Computed values

half-Heusler ErPdBi by OFR2 (remark: 4f levels left out) -> computed bandgap energy 0.00 eV
Ba2TiO4 in P21/c by r²SCAN -> enthalpy of formation -3.25 eV per atom [observed: formation enthalpy -2243 kJ/mol, or -3.321 eV per atom]
monoclinic InSb2S4Cl in C2/m by BLYP (remark: it relaxed far from the starting structure) -> lattice parameter a 22.641 Å, b-axis lattice constant 3.979 Å, c-axis length 14.102 Å, angle β between lattice vectors a and c 125.81 degrees [observed: a = 19.877, b = 3.852, c = 11.484 Å (293 K, X-ray diffraction, on the paper's own axes)]
defect chalcopyrite mercury gallium sulfide by HSE -> computed bandgap energy 2.66 eV [observed: band gap 2.84 eV]
Fe2VSn in Fm-3m by r²SCAN -> energy required to separate the solid into free neutral atoms 4.25 eV per atom
La5Ge3 in P63/mcm by HSEsol -> atomic volume 29.8 Å³/atom
Rb2TeI6 in Fm-3m by MS2 -> enthalpy of formation -0.80 eV per atom
CdCl2-type cobaltous chloride in R-3m by HSE06+D3 (remark: D3 may have made this false) -> computed Eg (direct) 4.22 eV [observed: optical gap 3.35 eV (single crystal, charge-transfer absorption edge)]